Calculated properties

With r2SCAN+rVV10, corrected for spin-orbit coupling, we obtain for Zr₅Pb₃ (P6₃/mcm) a formation energy per atom of -0.4 eV per atom. In experiments on it, the formation enthalpy is -404.8 kJ/mol (high-temperature direct synthesis calorimetry).